{"formula": "Ag2NiSn", "sg": "Pmn21", "case": "-1.6% biaxial strain in the (010) plane", "xc": "GGA-PBE", "density of states within about 0.2 eV of the Fermi level [states/eV per atom]": 0.473}
{"formula": "Ba2InSbS5", "sg": "Cmc21, no. 36", "case": "at the lattice parameters of Ba2InSbSe5", "xc": "GGA-PBEsol", "mean distance to the nearest neighbour [Å]": 2.687, "mean distance from the S site to its first shell of neighbours [Å]": 2.670}
{"formula": "Rb2PbSeSO6", "sg": "R-3m, no. 166", "xc": "GGA-PBEsol", "theoretical smallest direct gap [eV]": 3.157}
{"formula": "AlGaB4N6", "sg": "Pm", "case": "-1% biaxial strain in the (001) plane", "xc": "HSE06@PBE", "theoretical band gap [eV]": 4.1}
{"formula": "MgZn3O4", "sg": "Cm, no. 8", "case": "(001)-plane biaxial strain: +1.5%", "xc": "GGA-PBE", "longest distance from O to its first shell of neighbours [Å]": 2.028, "strain normal to the (001) plane [%]": -1.656}
{"formula": "AgBeN", "sg": "P21/c, no. 14", "xc": "GGA-PBEsol", "mean electron mass [electron masses]": 0.41}
{"formula": "PtS2", "case": "2D sheet", "xc": "r²SCAN", "ionization potential [eV]": 6.6}
{"formula": "α-GeTe", "xc": "PET-OMat-S (machine-learned potential)", "remark": "without LO-TO splitting", "top optical phonon [cm⁻¹]": 148, "measured": "highest zone-centre phonon = 140 cm⁻¹ (rhombohedral, A1 mode, Raman)"}
{"formula": "Ti3WGe8", "sg": "Amm2", "xc": "LDA", "theoretical band gap [eV]": 0.0}
{"formula": "GeC", "sg": "P63/mmc, no. 194", "xc": "vdW-DF-cx", "density of states within about 0.2 eV of the Fermi level [states/eV per atom]": 0.252, "mean Fermi velocity [10⁵ m/s]": 6.558}
{"formula": "In2GaP3", "sg": "Imm2, no. 44", "case": "uniaxially strained by -0.75% along [100]", "xc": "PBE+SOC", "theoretical band gap [eV]": 1.0}
{"formula": "Si6C5Ge", "sg": "Cm, no. 8", "case": "P = 12 GPa", "xc": "GGA-PBEsol", "theoretical band gap [eV]": 0.0}
{"formula": "AuCuSn2", "sg": "P-3m1, no. 164", "case": "uniaxially strained by +3% along [1-100]", "xc": "GGA-PBEsol", "lattice constant a [Å]": 4.307, "lattice constant c [Å]": 5.214, "density [g/cm³]": 10.12, "mean distance to the nearest neighbour [Å]": 2.666, "shortest distance from Cu to its first shell of neighbours [Å]": 2.607, "longest distance from Cu to its first shell of neighbours [Å]": 2.749, "measured": "unstrained AuCuSn2 (P-3m1): a = 4.26, c = 5.269 Å (single crystal, X-ray diffraction)"}
{"formula": "tausonite (SrTiO3)", "xc": "GGA-PBEsol", "volume [Å³ per atom]": 12, "measured": "volume = 11.91 Å³/atom (diffraction)"}
{"formula": "Ge3Sn3N8", "sg": "R-3m", "case": "+1% biaxial strain in the (11-20) plane", "xc": "GGA-PBEsol", "lattice constant a [Å]": 6.160, "lattice constant c [Å]": 15.11, "density [g/cm³]": 6.934, "mean distance to the nearest neighbour [Å]": 1.987, "shortest distance from N to its first shell of neighbours [Å]": 1.891, "longest distance from N to its first shell of neighbours [Å]": 2.176}
{"formula": "MgAl", "sg": "R-3m, no. 166", "xc": "GGA-PBEsol", "density of states within about 0.2 eV of the Fermi level [states/eV per atom]": 0.397, "mean Fermi velocity [10⁵ m/s]": 12.00}
{"formula": "InSb3Te6", "case": "2D sheet", "xc": "PBE+D3(BJ)", "theoretical band gap [eV]": 0.3}
{"formula": "h-BN", "sg": "P63/mmc, no. 194", "xc": "GGA-PBE", "mean electron mass [electron masses]": 0.53}
{"formula": "t-ZrO2", "xc": "revPBE", "volume [Å³ per atom]": 12, "measured": "volume = 11.16 Å³/atom (diffraction)"}
{"formula": "pyrolusite (MnO2)", "xc": "GGA-PBE", "remark": "not the ground state", "energy of formation [eV per atom]": -1.7, "measured": "formation enthalpy = -124.2 kcal/mol (pyrolusite, 298 K)"}
{"formula": "NbO2", "sg": "C2/m, no. 12", "xc": "GGA-PBEsol", "density of states within about 0.4 eV of the Fermi level [states/eV per atom]": 0.313}
{"formula": "Mg2Cd4S3Se3", "sg": "P3m1, no. 156", "case": "P = 2 GPa", "xc": "HSE06@PBE", "theoretical smallest direct gap [eV]": 1.938}
{"formula": "B20 CoSi", "case": "P = 4 GPa", "xc": "r²SCAN", "volume [Å³ per atom]": 10}
{"formula": "CdH2O2", "case": "2D sheet", "xc": "GGA-PBE", "mean in-plane Young's modulus of the sheet [N/m]": 34.18}